{"compound": "NaTl3V2O6F2", "space_group": "P-3m1, no. 164", "method": "r²SCAN+rVV10", "theoretical band gap [eV]": 3.45}
{"compound": "TaI3Br", "space_group": "Pm", "method": "DFT-HSE06", "theoretical band gap [eV]": 1.48}
{"compound": "SrBeF4", "space_group": "I41/a", "method": "r²SCAN0", "theoretical band gap [eV]": 11.41}
{"compound": "AgSb", "space_group": "P63/mmc", "method": "DFT-r2SCAN", "theoretical band gap [eV]": 0.00}
{"compound": "CsAgF2", "space_group": "P3121, no. 152", "method": "DFT-HSE06", "theoretical band gap [eV]": 3.34}
{"compound": "rubidium triiodide", "space_group": "Pnma, no. 62", "method": "DFT-HSE06", "theoretical band gap [eV]": 2.58}
{"compound": "Mn4FeIr5", "space_group": "P4/m, no. 83", "method": "DFT-r2SCAN", "theoretical band gap [eV]": 0.00}
{"compound": "Zn5Se4S", "space_group": "R3m", "lab value": "ZnS0.2Se0.8 (P63mc): band gap 2.84 eV (nanostructure, UV-vis absorption edge)", "method": "DFT-HSE06", "theoretical band gap [eV]": 2.46}